compound	space group	method	volume [Å³ per atom]	lab value
orthorhombic Rb₃OCl	Cmcm, #63	DFT-r2SCAN	30.4	-
orthorhombic Ca₂ZnP₂	Pmmn, #59	DFT-r2SCAN	22.0	-
tetragonal Ti₃O₄F₂	P4/mmm, #123	r2SCAN+rVV10	10.5	-
rhombohedral Tl₄OF₂	R3̄m, #166	r2SCAN+rVV10	22.8	-
tetragonal LaCoGe₂Si	I4mm, #107	DFT-r2SCAN	18.0	-
alpha-LiNH2	I-4	DFT-r2SCAN	7.8	volume 8.15 Å³/atom (diffraction)
monoclinic cesium niobate	C2/m, #12	DFT-r2SCAN	17.8	CsNbO3 (P21/c): volume 18.67 Å³/atom (diffraction)
tetragonal Li₂CuAl	P4₂/mmc, #131	r2SCAN+rVV10	13.6	-
rhombohedral Bi₂TeF₄	R3̄m, #166	DFT-r2SCAN	16.9	-
cubic TlBa₂TeO₆	Fm3̄m, #225	DFT-PBEsol	15.5	-
rhombohedral Bi₂TeS₂	R3m, #160	DFT-r2SCAN	29.9	-
Ga4GeSiS4	R3m	DFT-r2SCAN	22.5	-
HgMo3Te2Se4	P-6m2	r2SCAN+rVV10	22.9	-
tetragonal Ta₃ReTc₂	P4/mmm, #123	DFT-r2SCAN	16.0	-
monoclinic K₄P₂S₆	C2/m, #12	DFT-r2SCAN	31.3	-
rhombohedral HfNbH₃	R3m, #160	DFT-r2SCAN	9.6	-
orthorhombic Ba₃Pb₅S₈	Pmm2, #25	r2SCAN+rVV10	28.8	-
monoclinic BiAuO₂	P2₁/m, #11	DFT-r2SCAN	17.5	-
rhombohedral germanium monosulfide	R3m, #160	DFT-PBEsol	19.3	GeS (Pnma): volume 20.48 Å³/atom (diffraction)
monoclinic mercury(II) metavanadate	C2/m, #12	DFT-PBEsol	14.1	HgV2O6 (Pbca): volume 11.81 Å³/atom (diffraction)
cubic polonium dioxide	Fm3̄m, #225	DFT-r2SCAN	13.5	volume 14.93 Å³/atom (diffraction)
cubic LaPdSi	P2₁3, #198	DFT-PBEsol	21.9	-
tetragonal LaIrSi	I4₁md, #109	DFT-r2SCAN	21.8	LaIrSi (P213): volume 21.47 Å³/atom (diffraction)
rhombohedral tin(II) telluride	-	rev-vdW-DF2	32.4	SnTe (Fm-3m): volume 31.45 Å³/atom (diffraction)
cubic perovskite KCaH₃	-	HSE06+D3	16.8	-
tetragonal LiYC	P4/nmm, #129	DFT-HSE06	13.6	-
N2BrCl	R3m	r2SCAN+D4	29.2	-
monoclinic BaHgBO₃	C2/m, #12	HSE06+D3	17.4	-
LiSrSn2	Cmcm	DFT-r2SCAN	27.0	-
cubic MoTc₃	Pm3̄m, #221	DFT-r2SCAN	14.6	-
cubic NiGe₃P₄	P4̄3m, #215	r2SCAN+rVV10	18.7	-
triclinic sodium orthogermanate	P1̄, #2	DFT-r2SCAN	13.4	-